Benchmark for D019 V3Sn (P63/mmc)

Volume. Calculations give 15.19 Å³/atom with DFT-HSE06, 15.43 Å³/atom with PET-MAD-S 1.6 (machine-learned potential), 15.25 Å³/atom with vdW-DF3-opt2, 15 Å³/atom with PET-OMAD-S (machine-learned potential), 15.07 Å³/atom with SG4, 14.65 Å³/atom with DFT (LDA), 15.4 Å³/atom with DFT-r2SCAN, 15.64 Å³/atom with SevenNet-0 (machine-learned potential), 15.45 Å³/atom with MACE-MPA-0 (machine-learned potential), 15.22 Å³/atom with r2SCAN+rVV10, 15.61 Å³/atom with CHGNet 0.3.0 (machine-learned potential), 15.05 Å³/atom with DFT-PBEsol, 15.64 Å³/atom with DFT-PBE and 15.68 Å³/atom with PET-OMat-S (machine-learned potential). Experiment gives 15.99 Å³/atom (diffraction).

Lattice constant c. Calculations give 4.526 Å with DFT-PBE, 4.468 Å with DFT-PBEsol and 4.506 Å with DFT-r2SCAN. In the lab it is 4.555 Å (diffraction).

Lattice constant a. Calculations give 5.578 Å with DFT-PBEsol, 5.65 Å with DFT-PBE and 5.619 Å with DFT-r2SCAN. Measurements give 5.694 Å (diffraction).